1. chalcopyrite CdSiAs2 (space group I-42d, no. 122): PBEsol (remark: without LO-TO splitting) ω_max(Γ) 381 cm^-1
2. VTiCSi (space group R3m, no. 160), fixed ZrVCSi cell: PBEsol DOS within ~0.2 eV of E_F 0.935 states/eV per atom, ⟨v_F⟩ 2.498 10⁵ m/s
3. Cd2SeTe (space group P-6m2): rSCAN DOS within ~0.2 eV of E_F 0.098 states/eV per atom
4. NiRu2Si6 (space group Immm, no. 71), fixed Co2NiSi6 cell: PBE calculated E_gap 0.00 eV
5. Pb5Sn3Se7Te (space group Pm, no. 6): rev-vdW-DF2 E_f -0.50 eV/atom
6. wurtzite InSb: PBE atomic volume 36.9 A^3/atom [lab value: InSb (F-43m): volume 33.85 Å³/atom (diffraction)]
7. KLaSn2O6 (space group P4/mmm): PBE calculated smallest direct gap 1.712 eV
8. wurtzite AlSb, under biaxial strain of -1.5% in the (0001) plane: PBEsol lowest optical phonon frequency at Γ (imaginary shown as negative) 43.08 cm^-1